Computed values

Formula	Space group	Case	Method	Calculated band gap [eV]	experiment
Zr2SrBaO6	Amm2	-	HSE06@PBE	5.15	-
TiAl2SrO6	R32	at 6 GPa	PBE0	3.86	-
cubic perovskite TiPbO3	-	-	DFT-HSE06	2.76	-
vacancy-ordered double perovskite Cs2PtBr6	Fm-3m	-	WC	0.96	optical gap 1.88 eV (powder)
PtNa2O6	R-3	-	LAK	1.53	-
ordered Al0.5Ga0.5As	P3m1	-	HSE06@PBE	1.49	-
Sn2Sr3O7	I4/mmm	-	DFT-PBEsol	2.14	-
Pb2Ge2Se2TeS	Pm	-	HSE06@PBE	0.81	-